Calculated properties

[r²SCAN] MoSiC2 (P-4m2): resistivity times mean free path, ρλ (in the basal plane) = 7.469 10⁻¹⁶ Ω m², resistivity times mean free path, ρλ (along c) = 9.201 10⁻¹⁶ Ω m²
[SevenNet-0 (machine-learned potential)] Ta2WCN2 (P3m1): lowest optical phonon at the zone centre (negative if imaginary) = 65.00 cm⁻¹
[Stillinger-Weber (force field)] HgZnSSe (P3m1): elastic constant C44 = 25.20 GPa, Poisson's ratio (Hill average) = 0.335, longitudinal speed of sound in a polycrystal = 3.941 km/s, transverse speed of sound in a polycrystal = 1.965 km/s, elastic Debye temperature = 228.3 K
[r²SCAN] B20 RuSi: formation energy = -0.65 eV/atom [expt.: RuSi (phase not stated): formation enthalpy -67 kJ/mol (298 K)]
[PBE] zinc selenide (ZnSe), -1.5% biaxial strain in the (001) plane: volume = 23.2 Å³/atom [expt.: unstrained ZnSe (F-43m): volume 22.55 Å³/atom (diffraction)]
[PET-OMAD-S (machine-learned potential)] lithium barium arsenide (LiBaAs) (P-6m2): mean lattice thermal conductivity at 300 K = 2.552 W/(m K), lattice thermal conductivity across the c axis at 300 K = 2.432 W/(m K), lattice thermal conductivity along the c axis at 300 K = 2.790 W/(m K), mean lattice thermal conductivity at 300 K with a single isotope of each element = 2.565 W/(m K)
[PBEsol] zinc-blende CuBr: calculated smallest direct gap = 0.441 eV [expt.: band gap 2.94 eV (cubic, 300 K, direct)]
[LDA (VWN)] AlB2-type MgB2, -0.5% uniaxial strain along [11-20]: density of states within about 0.2 eV of the Fermi level = 0.233 states/eV per atom, mean Fermi velocity = 8.403 10⁵ m/s
[PET-MAD-S 1.6 (machine-learned potential)] bcc Sn (Im-3m): energy relative to the β-tin structure = 105.7 meV/atom
[PBEsol] Ca2ZnN2 (I4/mmm), +0.8% biaxial strain in the (001) plane: electron effective mass = 1.26 m_e
[PBE0@PBE] rock-salt RbI (Fm-3m): calculated band gap = 5.62 eV [expt.: band gap 6.1 eV (rocksalt)]
[r²SCAN] beryllium molybdenum oxide (BeMoO4) (F-43m): density = 2.369 g/cm³, mean distance to the nearest neighbour = 1.640 Å, lattice constant a = 7.796 Å, mean distance from the Mo site to its 4 nearest neighbours = 1.759 Å
[PET-OMAD-S+D3(BJ) (machine-learned potential)] cadmium telluride (CdTe), +1% biaxial strain in the (001) plane: volume = 33.1 Å³/atom [expt.: unstrained CdTe (F-43m): volume 34.01 Å³/atom (diffraction)]
[PET-OMat-S (machine-learned potential)] titanium tungsten carbide (TiWC) (P3m1): elastic constant C44 = 87.90 GPa, Poisson's ratio (Hill average) = 0.290, longitudinal speed of sound in a polycrystal = 5.881 km/s, transverse speed of sound in a polycrystal = 3.196 km/s, elastic Debye temperature = 455.4 K
[PBEsol] zinc-blende ZnS, -1% uniaxial strain along [110] (remark: doubtful): uniaxial stress, positive in tension = -1.137 GPa
[PBEsol] ordered Zr0.5Ti0.5N (R-3m) (remark: without LO-TO splitting): highest zone-center phonon = 552 cm-1
[LDA] B2 RuAl (Pm-3m): volume = 12.9 Å³/atom [expt.: volume 13.39 Å³/atom (diffraction)]
[LDA] HfNiSi (F-43m): lowest optical phonon at the zone centre (negative if imaginary) = 251.8 cm⁻¹
[PBEsol] CaCN2 (R-3m), -0.75% biaxial strain in the (0001) plane: volume = 14.1 Å³/atom [expt.: unstrained CaCN2 (R-3m): volume 14.54 Å³/atom (diffraction)]
[PBEsol] rock-salt BaS (Fm-3m): Poisson's ratio (Hill average) = 0.260, longitudinal speed of sound in a polycrystal = 4.301 km/s, transverse speed of sound in a polycrystal = 2.449 km/s, elastic Debye temperature = 255.5 K
[HSE06] aluminum antimonide (AlSb), -1.5% uniaxial strain along [110]: calculated band gap = 1.68 eV [expt.: unstrained AlSb (sphalerite, F-43m): band gap 1.6 eV (298 K)]
[PBEsol] CsCl-type SbIn (Pm-3m): volume = 26.0 Å³/atom [expt.: SbIn (F-43m): volume 34.12 Å³/atom (diffraction)]
[r²SCAN] NaTl-type LiAl, -1% uniaxial strain along [110] (remark: doubtful: the k-mesh, or the interpolation on it, may be too coarse): resistivity at 300 K = 37.3 μΩ cm [expt.: unstrained LiAl (NaTl type, Fd-3m): resistivity 10 μΩ cm (approximate value)]
[vdW-DF-cx] Pt: volume = 15.2 Å³/atom [expt.: volume 15.09 Å³/atom (diffraction)]
[PBEsol] RuCoGa2 (P4/mmm): density of states within about 0.2 eV of the Fermi level = 0.587 states/eV per atom, mean Fermi velocity = 3.565 10⁵ m/s, shear modulus (Hill average) = 97.95 GPa, Young's modulus (Hill average) = 254.7 GPa, elastic constant C11 = 306.1 GPa, elastic constant C12 = 161.5 GPa
[PBEsol] dolomite (CaMgC2O6), -1% biaxial strain in the (0001) plane (remark: doubtful): electron effective mass = 1.84 m_e
[PBEsol] ordered Sc0.5In0.5N (R-3m), +2.4% biaxial strain in the (10-10) plane, other dimensions held: calculated band gap = 1.68 eV
[PBEsol] 2H-Si, +3% biaxial strain in the (0001) plane, other dimensions held: energy relative to the unstrained cell = 25.18 meV/atom, mean in-plane stress, positive in tension = 6.314 GPa
[PBEsol] NiAs-type NiTe: density = 8.748 g/cm³, mean distance to the nearest neighbour = 2.611 Å, lattice constant a = 3.971 Å, lattice constant c = 5.179 Å, mean distance from the Ni site to its 8 nearest neighbours = 2.622 Å [expt.: density 8.08 g/cm³ (NiAs type, powder, pycnometry), a = 3.96, c = 5.37 Å (NiAs type (B8))]
[PET-OMAD-S (machine-learned potential)] L12 NbZn3 (remark: without LO-TO splitting): highest zone-center phonon = 247 cm-1
[PBEsol] cubic Laves phase ScNi2: density of states within about 0.2 eV of the Fermi level = 0.714 states/eV per atom, shear modulus (Hill average) = 68.81 GPa, Young's modulus (Hill average) = 180.2 GPa, elastic constant C11 = 224.0 GPa, elastic constant C12 = 124.3 GPa, elastic constant C44 = 85.37 GPa
[PBEsol] defect chalcopyrite CdGa2S4: lattice constant a = 5.517 Å, lattice constant c = 10.18 Å, density = 4.073 g/cm³, mean distance to the nearest neighbour = 2.319 Å [expt.: a = 5.576, c = 10.074 Å (diffraction), density 4.03 g/cm³ (defect chalcopyrite)]